Benchmark for ThO2 (Fm-3m)

Longitudinal speed of sound
- calculated, r²SCAN: 5.71 km/s
- experiment: 6.02 km/s (298 K)
- experiment: 5.68 km/s (fluorite, polycrystal)

Lattice constant a
- calculated, B3LYP: 5.642 Å
- calculated, r2SCAN0: 5.582 Å
- calculated, GGA-PBE: 5.616 Å
- calculated, LAK: 5.655 Å
- calculated, HSE: 5.58 Å
- calculated, PBE0: 5.583 Å
- calculated, GGA-PBEsol: 5.557 Å
- calculated, MS2: 5.57 Å
- calculated, SCAN: 5.596 Å
- calculated, optB86b-vdW: 5.594 Å
- calculated, BLYP: 5.681 Å
- calculated, DFT-LDA: 5.522 Å
- calculated, vdW-DF3-opt2: 5.594 Å
- calculated, r²SCAN: 5.602 Å
- experiment: 5.595 Å (thorianite, fluorite type)
- experiment: 5.59 Å (cubic)

Young's modulus
- calculated, AM05: 244 GPa
- calculated, HSEsol: 267 GPa
- calculated, GGA-PBE: 227 GPa
- calculated, vdW-DF3-opt2: 239 GPa
- calculated, optB86b-vdW: 238 GPa
- calculated, optB88-vdW: 233 GPa
- calculated, r²SCAN: 244 GPa
- calculated, HSE: 254 GPa
- calculated, DFT-LDA: 262 GPa
- calculated, PBE0: 253 GPa
- calculated, vdW-DF2: 208 GPa
- calculated, RPBE: 212 GPa
- calculated, GGA-PBEsol: 247 GPa
- calculated, rVV10: 225 GPa
- experiment: 261 GPa (polycrystal, 298 K, resonance)
- experiment: 235 GPa (ceramic)

Electronic dielectric constant
- calculated, r2SCAN+D3(BJ)-ATM: 4.512
- calculated, PBEsol+D3(BJ)-ATM: 4.914
- calculated, HSE06, on the structure from r2SCAN: 4.26
- calculated, an independent-particle absorption spectrum (r2SCAN, shifted to HSE06's gap), by independent particles: 4.17
- calculated, HSE: 4.27
- calculated, HSE06, on the structure from r2SCAN+rVV10: 4.27
- calculated, r2SCAN shifted to the HSE06 gap: 4.17
- calculated, GGA-PBEsol: 4.879
- calculated, r²SCAN: 4.51
- experiment: 4.7 (295 K, infrared ellipsometry)

Bulk modulus
- calculated, HSE: 204 GPa
- calculated, r²SCAN: 200 GPa
- calculated, PBE0: 204 GPa
- calculated, vdW-DF2: 171 GPa
- calculated, HSE06+D3: 213 GPa
- calculated, DFT-LDA: 215 GPa
- calculated, vdW-DF3-opt2: 197 GPa
- calculated, HSEsol: 215 GPa
- calculated, optB88-vdW: 193 GPa
- calculated, r2SCAN+rVV10: 205 GPa
- calculated, GGA-PBE: 188 GPa
- calculated, PET-MAD, Reuss's bound at 300 K, on a structure that the potential relaxed and DFT didn't: 163 GPa
- calculated, BEEF-vdW: 181 GPa
- calculated, GGA-PBEsol: 203 GPa
- experiment: 193 GPa (298 K)
- experiment: 196 GPa (fluorite, 298 K)

C12
- calculated, HSEsol: 124 GPa
- calculated, HSE: 115 GPa
- calculated, DFT-LDA: 129 GPa
- calculated, GGA-PBEsol: 119 GPa
- calculated, PBE0: 115 GPa
- calculated, rev-vdW-DF2: 113 GPa
- calculated, B3LYP: 105 GPa
- calculated, RPBE: 96.1 GPa
- calculated, GGA-PBE: 106 GPa
- calculated, LAK: 104 GPa
- calculated, r2SCAN0: 119 GPa
- calculated, SCAN: 117 GPa
- calculated, r²SCAN: 114 GPa
- calculated, optB88-vdW: 112 GPa
- experiment: 106 GPa (fluorite, single crystal)
- experiment: 111.6 GPa (fluorite, single crystal, 300 K, time-domain Brillouin scattering)

Formation energy
- calculated, RPBE: -3.693 eV/atom
- calculated, GGA-PBE: -3.878 eV/atom
- calculated, HSE: -4.033 eV/atom
- calculated, optB88-vdW: -4.194 eV/atom
- calculated, PET-OMat (a learned potential that was trained on PBE), at its own relaxed structure and not DFT's: -3.897 eV/atom
- calculated, r²SCAN: -4.194 eV/atom
- calculated, GGA-PBEsol: -3.964 eV/atom
- calculated, rev-vdW-DF2: -4.076 eV/atom
- calculated, DFT-LDA: -4.342 eV/atom
- calculated, r2SCAN+rVV10, corrected for spin-orbit coupling: -4.247 eV/atom
- calculated, MS2: -3.937 eV/atom
- calculated, PBE0: -4.076 eV/atom
- calculated, HSE06, corrected for spin-orbit coupling: -4.031 eV/atom
- calculated, BEEF-vdW: -3.919 eV/atom
- experiment: -1231 kJ/mol, or -4.253 eV/atom (formation enthalpy, fluorite, 298 K)
- experiment: -1226.4 kJ/mol, or -4.2369 eV/atom (formation enthalpy, fluorite, 298 K, combustion calorimetry)

C44
- calculated, r²SCAN: 75.9 GPa
- calculated, GGA-PBE: 69.4 GPa
- calculated, DFT-LDA: 86.3 GPa
- calculated, r2SCAN0: 82.2 GPa
- calculated, vdW-DF3-opt2: 76.2 GPa
- calculated, HSE: 79.2 GPa
- calculated, optB88-vdW: 73.3 GPa
- calculated, BEEF-vdW: 64.7 GPa
- calculated, optB86b-vdW: 75.7 GPa
- calculated, r2SCANh: 78.3 GPa
- calculated, AM05: 77.3 GPa
- calculated, GGA-PBEsol: 79 GPa
- calculated, BLYP: 63.5 GPa
- calculated, PBE0: 79.1 GPa
- experiment: 79 GPa (single crystal, ultrasonic pulse echo)
- experiment: 79.7 GPa (cubic, single crystal, 298 K)
- experiment: 79.5 GPa (at room temperature, by time-domain Brillouin scattering, on a single crystal)
- experiment: 79.48 GPa (fluorite, single crystal, 300 K, time-domain Brillouin scattering)

Transverse speed of sound
- calculated, r²SCAN: 3.07 km/s
- experiment: 3.12 km/s (fluorite, polycrystal)

Highest zone-center phonon (calculated without LO-TO splitting)
- calculated, HSE: 459 cm⁻¹
- calculated, r2SCAN+D3(BJ)-ATM: 453.7 cm⁻¹
- calculated, PET-MAD-S 1.6 (machine-learned potential): 443.8 cm⁻¹
- calculated, r²SCAN: 450.6 cm⁻¹
- calculated, PBEsol+D3(BJ)-ATM: 459.1 cm⁻¹
- calculated, GGA-PBEsol: 450.9 cm⁻¹
- experiment: 466 cm⁻¹ (by Raman spectroscopy, on a single crystal)
- experiment: 465.7 cm⁻¹ (Raman)